According to MACE-MPA-0 (machine-learned potential), orthorhombic Zr$_{3}$Ir$_{2}$PdZnIn$_{2}$ (space group Amm2, #38) has a VRH shear modulus G of 46.27 GPa, a modulus of elasticity (Hill average) of 123.3 GPa, a VRH Poisson's ratio of 0.333, a speed of sound (longitudinal, polycrystalline) of 4.205 km s⁻¹, a polycrystalline shear wave velocity of 2.105 km s⁻¹ and a Debye characteristic temperature from elastic data of 264.8 K. According to rev-vdW-DF2, trigonal WPbS$_{2}$Se$_{2}$ (space group P3m1, #156) (fixed WSnS$_{2}$Se$_{2}$ cell) has a DOS near E$_{F}$ (about ±0.2 eV) of 0.351 states/eV per atom. At the MACE-MPA-0 (machine-learned potential) level, tetragonal Ta$_{3}$Ir$_{4}$Ag (space group P4/mmm, #123) shows a K$_{0}$ of 207 GPa. At the G0W0+BSE level, rhombohedral GeCl$_{3}$ (space group R-3, #148) (under 3 GPa pressure) shows an exciton binding energy (lowest direct state) of 1.210 eV, an energy of the first bright exciton of 5.665 eV, a photon energy at which the absorption coefficient reaches 10 μm⁻¹ of 5.499 eV, a reflectance R at λ = 589 nm of 8.718 % and a n(589 nm) of 1.838. At the HSE06+D3(BJ) level, rhombohedral As (space group R-3m, #166) shows a DOS near E$_{F}$ (about ±0.2 eV) of 0.114 states/eV per atom. According to r2SCAN+rVV10, orthorhombic Ni$_{4}$In (space group Imma, #74) has a magnetization M of 0.3 μB per atom. At the DFT-LDA level, rhombohedral AsSe$_{2}$ (space group R-3m, #166) shows a mean atomic volume of 22 Å³ per atom. At the RPA@r2SCAN level, tetragonal InSnAs (space group I4mm, #107) (remark: doubtful: it includes the strain energy of another functional's geometry) shows a formation energy of 0.1 eV/atom. According to HSE, hexagonal Ni$_{3}$CuInBi (space group P-6m2, #187) has a calculated energy gap of 0.0 eV. According to r²SCAN, monoclinic Y$_{2}$WMoSi$_{2}$C (space group Cm, #8) (uniaxially strained by -1% along [001]) has a distance from C to its farthest first-shell neighbor of 2.013 Å and a mean strain normal to the load axis of 0.287 %. According to DFT-LDA, Li5PTe (space group P4/mmm) (on the lattice of Li5PSe) has a hole effective mass m$_{h}$* harmonically averaged over directions of 0.416 m_0, a VRH shear modulus G of 39.22 GPa, a modulus of elasticity (Hill average) of 96.34 GPa, an elastic constant C$_{11}$ of 129.8 GPa and an elastic constant C$_{12}$ of 0.75 GPa. According to GGA-PBEsol, Mo2Rh3 (space group I4/mmm) has a crystal density of 11.45 g/cc, a mean nearest-neighbor separation of 2.627 Å, a cell length a of 3.249 Å, a c-axis lattice parameter of 13.76 Å and an average distance from the Mo site to its 14 nearest neighbors of 2.852 Å. According to HSE, rhombohedral K$_{5}$CuAs$_{2}$ (space group R-3m, #166) has a formation energy of -0.4 eV/atom. At the GGA-PBEsol level, orthorhombic Cu$_{2}$ZnSnS$_{4}$ (space group Pmn2$_{1}$, #31) ((010) in-plane biaxial strain of -1.2%) shows a mean atomic volume of 19 Å³ per atom. Measurements on unstrained Cu2ZnSnS4 (I-4) find a volume of 20.02 Å³/atom (293 K, diffraction). According to LAK, A15 Fe (space group Pm-3n, #223) has a DOS near E$_{F}$ (about ±0.2 eV) of 0.695 states/eV per atom, a spin polarization around the Fermi energy of -70.91 % and a max. atomic spin moment m$_{s}$ of 2.853 μ_B. Measurements on Fe (fcc, Fm-3m) find an ordered moment of 0.7 μB (for Fe, metastable fcc phase). At the DFT-LDA level, rhombohedral CsScSSe (space group R3m, #160) shows an electron effective mass of 0.46 m_0.